We ran revPBE+D3 on Cr<sub>5</sub>B<sub>3</sub> (I4/mcm, No. 140) and found that its net magnetic moment is 0.00 μB/atom.
We ran rVV10 on C15 GdRh<sub>2</sub> and found that its net magnetic moment is 2.33 μB/atom. As measured, GdRh2 (Fd-3m) has a saturation moment per atom of 2.343 μB (magnetisation in fields up to 50 kOe).
We ran r2SCAN+D3 on WAl<sub>4</sub> (Cm, No. 8) and found that its net magnetic moment is 0.00 μB/atom.
When GdCd<sub>4</sub>O(BO<sub>3</sub>)<sub>3</sub> (Cm, No. 8) is calculated with vdW-DF2, the net magnetic moment is 0.39 μB/atom.
We ran RPBE on B2 LuIr (Pm-3m, No. 221) and found that its net magnetic moment is 0.00 μB/atom.
We ran BLYP on YCo3B2 (P6/mmm) and found that its net magnetic moment is 0.00 μB/atom.
We ran SCAN on B20 MnSi (P2<sub>1</sub>3, No. 198) and found that its net magnetic moment is 1.00 μB/atom. As measured, it has a saturation moment per atom of 0.2 μB (magnetization measurement).
When TaNi3 (P21/m) is calculated with r2SCAN+D4, the net magnetic moment is 0.00 μB/atom.
When corundum-type Ti<sub>2</sub>O<sub>3</sub> is calculated with revTPSS, the net magnetic moment is 0.00 μB/atom.
When YbP (Fm-3m) is calculated with PBE+D3, the net magnetic moment is 0.00 μB/atom.
When spinel CuRh<sub>2</sub>S<sub>4</sub> is calculated with BLYP, the net magnetic moment is 0.00 μB/atom.
We ran r2SCAN+rVV10 on Mn<sub>2</sub>O<sub>3</sub> (Pbca, No. 61) (remark: in its own antiferromagnetic order) and found that its net magnetic moment is 0.00 μB/atom.
When α-MnAs is calculated with r2SCAN+D4, the net magnetic moment is 1.81 μB/atom. Experiment gives it a saturation moment per atom of 1.7 μB (NiAs type, 0 K).
We ran LDA on rhombohedral BiFeO<sub>3</sub> (remark: in its own antiferromagnetic order) and found that its net magnetic moment is 0.00 μB/atom. As measured, BiFeO3 (perovskite) has a saturation moment per atom of 0.01 μB (in a saturating field, 5 K, weak ferromagnetism of canted antiferromagnet, epitaxial film, SQUID magnetometry).
We ran revTPSS on CrP<sub>4</sub> (C2/c, No. 15) and found that its net magnetic moment is 0.00 μB/atom.
We ran r2SCAN+D4 on CeRu4P12 (Im-3) (remark: in its own antiferromagnetic order) and found that its net magnetic moment is 0.00 μB/atom.
When L12 LuPt<sub>3</sub> is calculated with vdW-DF2, the net magnetic moment is 0.00 μB/atom.
When alpha-VIr (Cmmm) is calculated with LAK (remark: in its own antiferromagnetic order), the net magnetic moment is 0.00 μB/atom.
When CeVO4 (I41/amd) is calculated with BEEF-vdW (remark: in its own antiferromagnetic order), the net magnetic moment is 0.00 μB/atom.
We ran r2SCAN0 on PrNi<sub>5</sub> (P6/mmm, No. 191) (remark: in its own antiferromagnetic order; 4f moments left out) and found that its net magnetic moment is 0.00 μB/atom.
We ran LAK on C14 NbMn<sub>2</sub> (remark: in its own antiferromagnetic order) and found that its net magnetic moment is 0.00 μB/atom.
When CdI2-type CoI<sub>2</sub> is calculated with PBE (remark: in its own antiferromagnetic order), the net magnetic moment is 0.00 μB/atom.
We ran r2SCAN on Ce6Si4S17 (P-1) and found that its net magnetic moment is 0.07 μB/atom.
We ran rVV10 on C14 ScFe<sub>2</sub> (P6<sub>3</sub>/mmc, No. 194) and found that its net magnetic moment is 0.84 μB/atom. When it is measured, the net moment is 0.967 μB/atom (at 4.2 K, by magnetometry).
We ran B3LYP on Fe<sub>3</sub>Al (Fm-3m, No. 225) and found that its net magnetic moment is 2.03 μB/atom. As measured, it has a saturation moment per atom of 1.3 μB.
We ran PBE0 on AuBe5-type ZrNi5 (F-43m) and found that its net magnetic moment is 0.33 μB/atom.
We ran r2SCAN on 1T-NiTe<sub>2</sub> and found that its net magnetic moment is 0.00 μB/atom.
We ran r2SCAN on EuMg<sub>2</sub>Sb<sub>2</sub> (P-3m1, No. 164) (remark: in its own antiferromagnetic order) and found that its net magnetic moment is 0.00 μB/atom. Experimentally, it has a saturation moment per atom of 1.4 μB (trigonal CaAl2Si2-type, single crystal, in a saturating field, 1.8 K, isothermal magnetization up to 5.5 T).
We ran HSE06 on TiCoSn (F-43m, No. 216) and found that its net magnetic moment is 0.31 μB/atom. In experiments on TiCoSn (F-43m), the saturation moment per atom is 0.119 μB (C1_b half-Heusler).
We ran LDA on bunsenite (NiO) (remark: in its own antiferromagnetic order) and found that its net magnetic moment is 0.00 μB/atom.
We ran B3LYP on CoB (Pnma, No. 62) and found that its net magnetic moment is 0.00 μB/atom.
We ran vdW-DF3-opt2 on EuCdGeSe<sub>4</sub> (Ama2, No. 40) (remark: in its own antiferromagnetic order) and found that its net magnetic moment is 0.00 μB/atom.